[HSE06] Li6CdO4 (#137): calculated band gap = 4.29 eV
[LDA] cubic perovskite SrNbO3 (#221): DOS within ~0.4 eV of EF = 0.231 states/eV per atom
[PBE+U] Gd4Cu5P7 (#121): highest spin moment of any atom = 6.900 μ_B
[PBEsol] SiNi3 (#221), fixed PtNi3 cell: average nearest-neighbour interatomic distance = 2.545 Å, ⟨dNN⟩ (Si site, 12-fold coordination) = 2.545 Å
[RPBE] ordered Sn0.25Ge0.75Se (#8), [001]–[010] shear strain: +6.75%: calculated band gap = 0.37 eV
[PBE] In3PAsSb (#156): E_f = -0.18 eV atom⁻¹
[PBEsol] HfNb3N4 (#25), under biaxial strain of -0.75% in the (010) plane: longest N–X distance (X = first-shell neighbor) = 2.219 Å, ε⊥ (normal to the (010) plane) = 0.422 %
[PBEsol] Nb5P6 (#193), under biaxial strain of +0.75% in the (0001) plane: ε⊥ (normal to the (0001) plane) = -0.568 %
[PET-OMAD-S (machine-learned potential)] Sn2Ge2Se3Te (#123), at 0.5 gigapascals: volume per atom = 24.9 A^3/atom
[HSE06] matlockite (PbFCl) (#129), under biaxial strain of -2.25% in the (001) plane: calculated minimum direct band gap = 4.652 eV; vs experimental value: unstrained PbFCl (P4/nmm): optical gap = 4.59 eV (single crystal, transmission edge)
[PBEsol] AsGaSe2Te (R3m): DOS within ~0.2 eV of EF = 0.142 states/eV per atom
[WC] CuGaSi (#129): DOS within ~0.2 eV of EF = 0.294 states/eV per atom
[PBEsol] W3Nb (#65): density = 16.64 g/cm³, average nearest-neighbour interatomic distance = 2.726 Å, a-axis length = 3.173 Å, unit-cell edge length b = 4.495 Å, c = 9.016 Å, ⟨dNN⟩ (Nb site, 8-fold coordination) = 2.773 Å
[PET-OMAD-S (machine-learned potential)] PbCd2SSe2 (P-3m1): wavenumber of the lowest-lying optical phonon at the Brillouin zone centre (negative if imaginary) = 53.52 cm^-1
[PET-OMat-S (machine-learned potential)] In4B4As3Sb5 (#25): Voigt–Reuss–Hill shear modulus = 18.27 GPa, polycrystalline Young's modulus (Hill) = 49.66 GPa, isotropic Poisson ratio (VRH) = 0.359, calculated Vickers hardness (empirical relation) = 2.759 GPa, longitudinal wave speed cL in a polycrystal = 3.807 km/s, transverse acoustic velocity vT in polycrystalline form = 1.786 km/s
[PBEsol] InGa3Sb4 (P3m1), +1.5% biaxial strain in the (0001) plane: volume per atom = 30.7 A^3/atom
[PBEsol] Zn6CN2Te (#31): calculated band gap = 0.67 eV
[PBEsol] Mn2NiPd (#47), fixed Mn2PtPd cell: DOS within ~0.4 eV of EF = 0.602 states/eV per atom, highest spin moment of any atom = 4.149 μ_B
[rev-vdW-DF2] NiSnI6 (#146): magnetization M = 0.25 μB per atom
[r2SCAN] ordered TiSi0.5Ge0.5 (#12): a-axis length = 5.746 Å, unit-cell edge length b = 7.532 Å, c = 2.871 Å, density = 5.351 g/cm³, average nearest-neighbour interatomic distance = 2.623 Å, β (conventional cell) = 101.1 deg
[PBE] hexagonal MnNiGe, ε_[1-100] = +3%, uniaxial: magnetization M = 1.01 μB per atom
[PBE] NaZrS2 (R3m): elastic constant C13 = 30.31 GPa, elastic constant C33 = 106.8 GPa, elastic constant C44 = 20.51 GPa, isotropic Poisson ratio (VRH) = 0.280, longitudinal wave speed cL in a polycrystal = 5.247 km/s, transverse acoustic velocity vT in polycrystalline form = 2.899 km/s
[r2SCAN] ZrSiC2 (Pm): ⟨dNN⟩ (Zr site, 4-fold coordination) = 2.225 Å
[PBEsol] ordered Ge1.5Si1.5N4 (#174): calculated band gap = 2.96 eV
[PET-OMat-S (machine-learned potential)] ordered ReSe0.75Te1.25 (#6) (remark: doubtful: it includes the strain energy of another functional's geometry): E_f = -0.07 eV atom⁻¹
[LDA] ZrFeAuIn (P4mm): DOS within ~0.2 eV of EF = 0.585 states/eV per atom, Fermi-surface average of vF = 3.418 10⁵ m/s, electron spin polarization in an energy window around EF = -3.26 %, highest spin moment of any atom = 1.415 μ_B
[PBEsol] HfSnO4 (#166): mh* (harmonic average over directions) = 1.106 mₑ
[PBE] InGa3AlN5 (#1), P1 configuration, 80% heteroatomic pairs: calculated band gap = 1.37 eV
[PET-MAD-S 1.6 (machine-learned potential)] ferruccite (NaBF4) (Cmcm): volume per atom = 11.6 A^3/atom; vs experimental value: volume = 12.11 Å³/atom (diffraction)
[MACE-MPA-0 (machine-learned potential)] γ′-TaCo3, at 5 gigapascals: volume per atom = 12.0 A^3/atom; vs experimental value: TaCo3 (Pm-3m) at ambient pressure: volume = 12.36 Å³/atom (diffraction)
[PBE0@PBE] PbHgZnS3 (#156): calculated band gap = 2.27 eV
[PBE] Ge2N2O (#36), under biaxial strain of +3% in the (001) plane: a-axis length = 9.743 Å, unit-cell edge length b = 6.025 Å, c = 5.153 Å, density = 4.156 g/cm³, average nearest-neighbour interatomic distance = 1.825 Å, distance from germanium to the closest atom in its first coordination shell = 1.807 Å; vs experimental value: Ge2N2O (Cmc21): a = 9.312, b = 5.755, c = 5.105 Å (diffraction, on the paper's own axes)